Computed values

Sn2GeSi9 (Cm, monoclinic) | PBEsol (remark: doubtful) | mean electronic relative permittivity 14.95 | long-wavelength refractive index (mean over directions) 3.867
L12 Ni3Fe (Pm-3m), (111) surface, 6.1 Å film | PBE | surface energy 2.00 J/m²
zinc-blende gallium arsenide (F-43m, cubic), neutral gallium-on-arsenic antisite (Ga_As), 54-atom supercell | PBE (remark: doubtful: the moment doesn't fit the electron count, so bands are partly filled on this k-mesh) | net spin moment of the cell 0.750 μB | largest spin moment on one atom 0.066 μB
Fe2Pt3Ni3 (P4mm, tetragonal), gold on the nickel site (Au_Ni) (next to 4 Fe, 6 Ni and 2 Pt), 16.7% Au substitution | LDA (VWN) | density of states within about 0.4 eV of the Fermi level 1.049 states/eV per atom | spin polarisation near the Fermi level -48.23 % | net spin moment of the cell 17.41 μB | largest spin moment on one atom 2.978 μB
Pb5Se4Te (C2/m, monoclinic) | r²SCAN (remark: doubtful: it includes the strain energy of another functional's geometry) | formation energy -0.65 eV per atom
ceria (cerium dioxide) (Fm-3m, cubic), (111)-oriented surface, 12.5 Å thin film | HSE06 | ionization energy 7.24 eV; vs observed: CeO2 (Fm-3m): ionisation energy 7.7 eV (film, (111) face, photoelectron spectroscopy)
In3NAs2 (P3m1, trigonal), neutral interstitial arsenic (As_i), 24-atom supercell | PBEsol | density of states within about 0.4 eV of the Fermi level 0.224 states/eV per atom
Sr3CaSe4 (Pm-3m, cubic) | LDA (remark: doubtful: it includes the strain energy of another functional's geometry) | energy of mixing from SrSe and CaSe in the Fm-3m structure 21.08 meV/atom
Y2CH2 (P-3m1, trigonal), nitrogen on the carbon site (N_C), 1/6 substitution | r²SCAN | substitution energy -3.01 eV
titanium orthosilicate (Imm2, orthorhombic) | PET-OMAD-S+D3(BJ) (machine-learned potential) | volume 20.6 Å³ per atom
BaMgSi (P4/nmm, tetragonal), (100)-oriented surface, 6.9 Å thin film | PBEsol | computed band gap 0.00 eV
SnPt2Se6 (C2/m, monoclinic), 2D sheet, 2 ML | PBE | electron affinity 4.58 eV
CdZnSe2 (R3m), (11-20) surface, 6.2 Å film | PBEsol | surface energy 0.37 J/m²
Al4AsPS3 (P-6m2, hexagonal) | PET-OMAD-S (machine-learned potential) | elastic constant C44 2.56 GPa | highest zone-centre vibration of the computed cell 396.4 cm⁻¹
TlInP2S7 (C2, monoclinic), germanium on the phosphorus site (Ge_P), 25% Ge substitution | PBE | net spin moment of the cell 1 μB | largest spin moment on one atom 0.274 μB
HfZrGe2O8 (I-4, tetragonal), neutral vacant germanium site (Vac_Ge) (site 1 of 2), 24-atom supercell | HSE06@PBE | computed widest gap near the Fermi level 3.336 eV | computed gap between filled and empty levels 1.959 eV | net spin moment of the cell 4 μB | largest spin moment on one atom 0.428 μB
lithium metaborate (P2_1/c, monoclinic), (010)-oriented surface, 10.9 Å thin film | HSE06@PBE | ionization energy 7.79 eV
FeCoPtNi (Pmmm) | LDA | density of states within about 0.4 eV of the Fermi level 0.916 states/eV per atom | spin polarisation near the Fermi level -35.76 % | largest spin moment on one atom 2.855 μB
silicon carbide (P6_3mc, hexagonal), neutral copper interstitial defect (Cu_i), 32-atom simulation cell, +3.6% equibiaxial strain parallel to (0001) | mBJ | computed widest gap near the Fermi level 2.357 eV | computed gap between filled and empty levels 0.000 eV; vs observed: undoped SiC (4H, P63mc): band gap 3.2 eV (indirect)
Hg2Zn2Se2TeS (R3m, rhombohedral), (11-20)-oriented surface, 10.7 Å thin film | r2SCAN+SOC (remark: doubtful: it includes the strain energy of another functional's geometry) | surface energy 0.14 J/m²
FePTe3 (R-3) | LDA (remark: doubtful: it includes the strain energy of another functional's geometry) | formation energy -0.08 eV per atom
tungsten mononitride (P6_3/mmc, hexagonal) | PBE | volume 10.1 Å³ per atom; vs observed: WN (P-6m2): volume 10.23 Å³/atom (diffraction)
SnO (Pmn21) | GLLB-SC | electron effective mass 0.36 electron masses
NiAs-type vanadium phosphide (P6_3/mmc, hexagonal), (10-10)-oriented surface, 10.7 Å thin film | LDA | density of states within about 0.2 eV of the Fermi level 0.884 states/eV per atom
GaNb4Se8 (F-43m, cubic), tellurium on the selenium site (Te_Se) (3-fold site), 12.5% Te substitution | LAK (remark: doubtful) | density of states within about 0.4 eV of the Fermi level 0.401 states/eV per atom
CuPt-type InGaAs2, (11-20)-oriented surface, 8.4 Å thin film | PBE | mean distance to the nearest neighbour 2.524 Å | distance between the film's outermost nuclei 7.160 Å | shortest distance between two atoms 2.467 Å
orthorhombic lead(II) oxide, 2D sheet, 2 ML | HSE06@PBE | computed band gap 3.38 eV; vs observed: bulk PbO (β-PbO massicot, orthorhombic, Pbcm): band gap 2.7 eV
TaNbW2Se8 (Pmm2, orthorhombic) | GFN1-xTB (tight binding) | density of states within about 0.4 eV of the Fermi level 0.467 states/eV per atom
α-quartz-type gallium arsenate (P3_121, trigonal) | PBEsol | density 4.169 g/cm³ | mean distance to the nearest neighbour 1.729 Å | lattice constant a 5.005 Å | lattice constant c 11.49 Å | mean distance from As to its 4 nearest neighbours 1.708 Å; vs observed: density 4.2 g/cm³ (hexagonal, calculated from X-ray cell), a = 4.986, c = 11.375 Å (173 K, diffraction)
W2Zr2S6TeSe, 2D sheet | PET-OMAD-S (machine-learned potential) | energy of mixing from WZrS3Se and WZrS3Te as such sheets -1.500 meV/atom
CuZn (R-3m, rhombohedral) | PBEsol | volume 12.4 Å³ per atom; vs observed: CuZn (Pm-3m): volume 12.77 Å³/atom (diffraction)
VMo2NbO8 (Cmm2, orthorhombic) | r2SCAN+rVV10 | density of states within about 0.4 eV of the Fermi level 0.397 states/eV per atom